First-principles data

Formula	Symmetry	System	Theory	Remark	Result	experiment
HfZr₂S₂Se₄	P3m1	-	rVV10	-	directionally averaged hole effective mass (harmonic mean) 0.268 m0; modulus of rigidity (Hill average) 23.18 GPa; VRH Young's modulus 57.47 GPa; elastic stiffness constant C11 115.7 GPa; elastic stiffness constant C12 25.24 GPa	-
Hf2Nb2CN3	Pmmm	-	LAK	-	density of states within about 0.2 eV of the Fermi energy 0.363 states/eV per atom	-
ZrTe2S6	C2/m	-1% biaxial strain in the (001) plane	PET-OMat-S+D3(BJ) (machine-learned potential)	-	strain energy E_s 0.920 meV per atom; average in-plane normal stress (+ tensile, − compressive) -0.663 GPa	-
CrTi₂	Cmcm	at p = 8 GPa	HSE06	-	density of states within about 0.2 eV of the Fermi energy 0.857 states/eV per atom	-
dehydroxylated pyrophyllite (Al₂Si₄O₁₁)	-	(001) biaxial strain, ε = +1.5%	r2SCAN+D3(BJ)	-	cell length a 5.258 Å; cell length b 5.264 Å; cell length c 9.349 Å; D_calc 2.542 g/cc; mean distance to the closest neighbouring atom 1.636 Å; shortest O–X distance (X in the first shell) 1.617 Å	Al2Si4O11 (P-1): a = 5.191 Å (powder X-ray diffraction, on the paper's own axes)
AlGa₂In₂N₅	R3m	-	HSE12	-	calculated minimum direct band gap 1.969 eV	-
BaSrPb2O6	Imm2	-	HISS	-	calculated minimum direct band gap 1.230 eV	-
Pt₄S₃Se₃Te₂	P3m1	-	HSEsol	-	calculated E_g 0.19 eV	-
Sr₆S₅Te	C2/m	-	GW (G0W0@r2SCAN)	-	calculated E_g 3.78 eV	-
Mg₂Ca₄SSe₅	C2/m	-	PBEsol	-	mean atomic volume 23.2 Å3/atom	-
ZrSn₂Se₆	R3̄	-	rVV10	-	density of states within about 0.2 eV of the Fermi energy 0.344 states/eV per atom	-
ZrCaK₂S₄	P2/m	-	r2SCAN+D3(BJ)-ATM	-	E_f -2.00 eV atom⁻¹	-
Ag₂Ca	Imma	(010) biaxial strain, ε = +1.5%	LDA	-	mean atomic volume 21.8 Å3/atom	unstrained Ag2Ca (Imma): volume = 23.05 Å³/atom (diffraction)
ZrKCsF₆	P312	ε_biax = -4.5% in the (101̄0) plane, all other strains zero	HSE06	-	calculated E_g 9.08 eV	-
Mg₄BaGeSi₂	P4/mmm	-	WC	-	density of states within about 0.2 eV of the Fermi energy 0.187 states/eV per atom	-
ZnPdLa₂As₂O₂	P4̄m2	(110) biaxial strain, ε = +2.4%	r2SCAN	-	mean atomic volume 19.3 Å3/atom	-
AlAuRuMn	F4̄3m	-	HSE06	without LO-TO splitting	ω_max(Γ) 265 cm⁻¹	-
PtCs₂F₄Cl₂	I4/mmm	-2% [001] uniaxial strain	r2SCAN+SOC	-	mean atomic volume 22.7 Å3/atom	-
SnLi₂Na₂O₄	C2/m	-	LDA	-	E_f -2.05 eV atom⁻¹	-
CuY₂Mg	P4mm	using the MgY₂Ag cell parameters	r2SCAN	doubtful: two programs disagree under PBEsol	net spin moment 0.35 μB per atom	-
Al₂NiPtCo₂	P4̄m2	-	HSE06	doubtful	net spin moment 0.57 μB per atom	-
LuNaO₂	P6₃/mmc	+2% [11̄00] uniaxial strain	r2SCAN	-	static dielectric constant ε_0 14.5	-
Rh₂WMg	P4/mmm	(100) biaxial strain, ε = +3%	LDA	doubtful	⟨v_F⟩ 4.795 10⁵ m/s	-
ZnCdBe₂O₄	P3m1	-	HSE06	-	calculated minimum direct band gap 1.905 eV; directionally averaged hole effective mass (harmonic mean) 1.228 m0	-